First-principles data

Q: What does PBEsol give for beta-BFe?
A: The average volume per atom is 8 A^3/atom.
As measured, BFe (Pnma) has a volume of 8.23 Å³/atom (300 K, diffraction).

Task: estimate the PET-OMat-S (machine-learned potential) result for rock-salt ScP (Fm-3m).
Answer: average volume per atom 19 A^3/atom
Experimentally, it has a volume of 18.74 Å³/atom (diffraction).

Q: What does r²SCAN give for CaH$_4$Sr (Pmn2$_1$, no. 31)?
A: The average volume per atom is 13 A^3/atom.

Task: estimate the PET-OMat-S (machine-learned potential) result for AlAs$_2$CuLi$_2$ (R3m, no. 160) (external pressure of 10 GPa).
Answer: average volume per atom 15 A^3/atom

Q: What does PBE+U give for NbS$_5$V (Pmn2$_1$, no. 31)?
A: The average volume per atom is 29 A^3/atom.

Q: What does EAM (force field) give for AlCoCu$_2$ (R3m, no. 160)?
A: The average volume per atom is 13 A^3/atom.

Q: What does MACE-MPA-0 (machine-learned potential) give for BiP (F$\bar{4}$3m, no. 216)?
A: The average volume per atom is 34 A^3/atom.

Task: estimate the GFN1-xTB (tight binding) result for W2SSe3 (P-6m2) (P-6m2 order with 15% unlike pairs).
Answer: average volume per atom 18 A^3/atom

Task: estimate the SevenNet-0 (machine-learned potential) result for Si$_4$Sn (R3m, no. 160) (under biaxial strain of +2.4% in the (0001) plane).
Answer: average volume per atom 23 A^3/atom

Task: estimate the PBE+D3(BJ) result for As$_3$I$_3$P$_2$Ti$_2$ (Cm, no. 8) (uniaxial [010] strain of -3%).
Answer: average volume per atom 24 A^3/atom

Q: What does PET-OMat-S (machine-learned potential) give for KH2N (I-4) (at 2 GPa)?
A: The average volume per atom is 17 A^3/atom.
Experiment gives KH2N (P21/m) at ambient pressure a volume of 13.86 Å³/atom (diffraction).

Task: estimate the PET-OMAD-S (machine-learned potential) result for LiNaSb$_2$Se$_4$ (Pmm2, no. 25) (uniaxial [001] strain of +2%).
Answer: average volume per atom 24 A^3/atom

Task: estimate the r²SCAN result for Ge$_3$Ni$_4$Si (Pmn2$_1$, no. 31) (uniaxial [001] strain of +3%).
Answer: average volume per atom 13 A^3/atom

Task: estimate the PBEsol result for CoO$_3$Y (P4mm, no. 99) (external pressure of 6 GPa).
Answer: average volume per atom 10 A^3/atom

Task: estimate the AM05 result for fluorite-type PtSn$_2$ (Fm$\bar{3}$m, no. 225).
Answer: average volume per atom 22 A^3/atom
In the lab, PtSn2 (Fm-3m) shows a volume of 22.25 Å³/atom (diffraction).

Task: estimate the PBEsol result for Au2SnBi (P-6m2).
Answer: average volume per atom 24 A^3/atom